C6H8N4O6S2 (C2/c): theory against experiment

Volume. Calculations give 9.69 Å³/atom with r²SCAN+rVV10. Experiment gives 10.16 Å³/atom (293 K, diffraction).